Simulation summary

According to r2SCAN, the (001) surface of Ir3In2Ga2 (space group P4/mmm) has a work function Φ of 4.8 eV. At the r2SCAN level, CuP₂SbZr₂ (space group R3m) shows a formation energy from the elements of -0.9 eV per atom. At the PBE perturbation theory for the electronic part and Born charges, with r²SCAN-D4 force constants level, TON-type SiO2 with 9 CF2 bridges shows a static dielectric constant (k value) of 3.82. At the PBEsol level, SiC: 4H-SiC with 1 Al and 2 C added, and 2 Si removed, in charge state −1, structure 9f6bad shows an energy referenced to the starting point of -0.21 eV. According to r2SCAN, TlLaTeSe (space group P3m1) has a formation energy from the elements of -1.5 eV per atom. According to PBE, LiBaNiGe (space group P21/m) has a formation energy from the elements of -0.4 eV per atom. At the r²SCAN+rVV10 level, CsLa₂Ni₄Th₂ (space group Immm) shows a density ρ of 7.47 g cm⁻³, a signed distance to the hull of all other phases (positive above) of 94 meV/atom, a cohesive energy (E_coh) of 4.81 eV per atom and a Fermi-level density of states of 0.89 per eV per atom. According to PBE, BaN₃Th₂ (011̄2) (space group P3̄m1) has a work function Φ of 2.0 eV. According to r2SCAN, SrSiF₆ (strontium silicofluoride) (space group R3̄) has a density ρ of 3.48 g cm⁻³, a signed distance to the hull of all other phases (positive above) of 31 meV/atom and a cohesive energy (E_coh) of 5.25 eV per atom. At the r²SCAN+rVV10 level, B₂Mo₃S₉ (space group P6̄2m) shows a density ρ of 3.91 g cm⁻³, a signed distance to the hull of all other phases (positive above) of 31 meV/atom and a cohesive energy (E_coh) of 4.94 eV per atom. In experiments on Sc2O2S (P63/mmc), the volume is 13.43 Å³/atom (diffraction). At the r²SCAN+rVV10 level, Sc₂O₂S (scandium oxysulphide) (space group P3̄m1) shows a V/N of 13 Å^3/atom. According to r2SCAN, Ba₃Gd₄O₉ (space group R3) has a density ρ of 6.95 g cm⁻³, a signed distance to the hull of all other phases (positive above) of 19 meV/atom and a cohesive energy (E_coh) of 6.35 eV per atom.